DFT results

SnSrTi2O6 (P4/mmm) / MACE-MPA-0+D3(BJ) (machine-learned potential) / lowest optical phonon at the zone centre (negative if imaginary) -163.2 cm⁻¹
Sr$_3$MgO$_4$ (P4/mmm) / SevenNet-0 (machine-learned potential) / bulk modulus 85 GPa
rock salt silver(I) chloride / PBE / mean electronic relative permittivity 4.945 / long-wavelength refractive index (mean over directions) 2.224 / birefringence (extraordinary less ordinary index) 0.000; vs lab value: electronic permittivity 4 (NaCl type, infrared reflectivity oscillator fit), refractive index 2.0224 (at 1000 nm, 293 K)
MgZnSe$_2$ (P6$_3$mc), biaxial ε$_∥$ = +1.2%, (0001) plane / LDA / lattice constant a 4.091 Å / lattice constant c 13.16 Å / density 4.311 g/cm³ / mean distance to the nearest neighbour 2.458 Å / shortest distance from Se to its first shell of neighbours 2.420 Å / longest distance from Se to its first shell of neighbours 2.557 Å
Nb2CGa MAX phase (P63/mmc) / PBEsol / volume 14.1 Å³ per atom
KMn$_2$As$_2$O$_8$ (R$\bar{3}$) / r2SCAN / largest spin moment on one atom 4.180 μB
Co$_2$Al (P$\bar{3}$m1) / SevenNet-l3i5 (machine-learned potential) / elastic constant C44 62.18 GPa / Poisson's ratio (Hill average) 0.363 / longitudinal speed of sound in a polycrystal 6.707 km/s / transverse speed of sound in a polycrystal 3.106 km/s / elastic Debye temperature 461.4 K
SiGe$_2$C (P$\bar{4}$m2), under uniaxial strain of +1.5% in the [100] direction, other dimensions fixed / PBE / density of states within about 0.2 eV of the Fermi level 0.055 states/eV per atom / energy relative to the unstrained cell 2.213 meV/atom / uniaxial stress, positive in tension 2.766 GPa
wurtzite magnesium telluride, +1% (0001) biaxial strain, out-of-plane dimension fixed / PBEsol / hole mass (harmonic mean over directions) 0.438 m_e
YFe$_3$ (R$\bar{3}$m), [0001] axis strained uniaxially by -0.75% / CHGNet 0.3.0 (machine-learned potential) / volume 15.3 Å³ per atom
AgCuO$_2$ (C2/m) / PBE / lattice constant b 2.821 Å / lattice constant c 5.975 Å / density 6.488 g/cm³ / mean distance to the nearest neighbour 1.939 Å / β of the conventional cell 109.6 ° / shortest distance from O to its first shell of neighbours 1.874 Å; vs lab value: a = 6.076, b = 2.809, c = 5.873 Å (neutron powder diffraction, on the paper's own axes)
ZrNiSi$_2$ (Pmn2$_1$), [001] axis strained uniaxially by -3% / PBE / longest distance from Ni to its first shell of neighbours 2.568 Å / mean transverse strain 0.822 %
CdIn2GeO6 (R3) / PBEsol / electron effective mass 0.16 electron masses
Hf3V2S2Se8 (P3m1) / PBE+D3(BJ) / volume 21.6 Å³ per atom
Ca$_2$H$_2$ClBr (P4mm) / GW (G₀W₀@PBE) / computed smallest direct gap 6.302 eV
Sn2ZrTiO6 (P4mm) / GW (G₀W₀@PBE) / computed band gap 2.18 eV
nickel disilicide (NiSi$_2$) (Fm$\bar{3}$m) / PBE / density of states within about 0.2 eV of the Fermi level 0.295 states/eV per atom / mean Fermi velocity 6.650 10⁵ m/s
manganese(II) telluride (MnTe) (Cmcm), [010] axis strained uniaxially by -2.4% / PBEsol / lattice constant a 3.924 Å / lattice constant b 7.213 Å / lattice constant c 5.848 Å / density 7.325 g/cm³ / mean distance to the nearest neighbour 2.736 Å / shortest distance from Te to its first shell of neighbours 2.736 Å; vs lab value: unstrained MnTe (hexagonal, P63/mmc): density 6 g/cm³ (298 K)
LiAgCl$_2$ (R$\bar{3}$m), [1$\bar{1}$00] axis strained uniaxially by -0.8% / SevenNet-l3i5 (machine-learned potential) (remark: without LO-TO splitting) / highest zone-center phonon 255 cm⁻¹
Sc$_5$InN$_6$ (C2/m), biaxial ε$_∥$ = -1%, (100) plane / WC / volume 11.3 Å³ per atom
Na$_3$Fe$_3$TiO$_8$ (P2/m) / PBE+U / largest spin moment on one atom 4.280 μB
BaPbSO6 (F-43m) / MACE-MPA-0 (machine-learned potential) (remark: without LO-TO splitting) / highest zone-center phonon 645 cm⁻¹
Hg2Ga2Se3Te (P3m1) / PBE+D3(BJ) / density 7.383 g/cm³ / mean distance to the nearest neighbour 2.595 Å / lattice constant a 3.779 Å / lattice constant c 16.46 Å / mean distance from the Hg site to its 4 nearest neighbours 2.803 Å
SnPtS$_4$ (C2/m), +2% (100) biaxial strain, out-of-plane dimension fixed / LDA (remark: doubtful: the gap is so narrow that the bands may be inverted) / hole mass (harmonic mean over directions) 0.456 m_e
Si3CGe2 (P3m1), +2% biaxial strain in the (0001) plane / PBEsol / volume 18.0 Å³ per atom
TiSnTe$_4$ (P2/m) / optB88-vdW / formation energy -0.39 eV per atom
LaNbO4 (Cmmm) / PBE / volume 15.0 Å³ per atom; vs lab value: LaNbO4 (C2/c): volume 13.95 Å³/atom (diffraction)
β-Si3N4 (P63/m), +0.8% uniaxial strain along [0001] / GFN1-xTB (tight binding) / energy relative to the unstrained cell 0.721 meV/atom / uniaxial stress, positive in tension 2.535 GPa
IrCo3 (Pm-3m), on the lattice of TaCo3 / PBE / density of states within about 0.2 eV of the Fermi level 1.402 states/eV per atom / spin polarisation near the Fermi level -33.86 % / largest spin moment on one atom 1.542 μB
MnFeCoNi$_5$ (Pmm2) / PBEsol / longest distance from Fe to its first shell of neighbours 2.480 Å
In$_2$GaAlSe$_6$ (R3) / PBE / formation energy -0.51 eV per atom
rhombohedral KNbO3 (R3m) / HSE06 / computed band gap 3.64 eV